Simulation summary

GW (G₀W₀@PBE) gives Ba1 Hf2 O6 Sr1 (space group Fm-3m) (-3.6% isotropic strain within the (001) plane) a calculated band gap of 5.11 eV.
PBE gives rutile SnO2 (space group P42/mnm) (at 4 GPa) a volume of 12.7 Å3/atom. Measurements on SnO2 (P42/mnm) at ambient pressure find a volume of 11.92 Å³/atom (diffraction).
LDA gives Al1 B1 N2 (space group P-3m1) a volume of 11.3 Å3/atom.
PBE predicts that N6 Nb2 V3 Zr1 (space group P3m1) ([0001] axis strained uniaxially by -1%) has a near-Fermi-level density of states (DOS, window half-width ≈ 0.4 eV) of 0.413 states/eV per atom, a strain energy of 1.788 meV per atom and a σ_uniaxial (tensile > 0) of -5.589 GPa.
SevenNet-l3i5 (machine-learned potential) predicts that Pd1 Pt1 Si1 (space group Pm) has a volume of 14.7 Å3/atom.
PBEsol predicts that Li2NbSe2 (space group P-4m2) has a volume of 20.1 Å3/atom.
PBEsol predicts that B1 strontium monotelluride (-2.4% isotropic strain within the (111) plane) has a lowest zone-centre optic mode frequency (negative when imaginary) of 124.1 cm-1, a mean high-frequency relative permittivity of 6.337, a mean long-wavelength refractive index of 2.517 and a birefringence (n_e − n_o) of 0.013. In the lab, unstrained SrTe (Fm-3m) shows a refractive index of 2.408 (at 589 nm).
vdW-DF2 gives InC (space group P63/mmc) (remark: doubtful: it relaxed to a cell whose proportions differ from the given one's by over 8%) a near-Fermi-level density of states (DOS, window half-width ≈ 0.2 eV) of 0.505 states/eV per atom and an average Fermi velocity of 4.733 10⁵ m/s.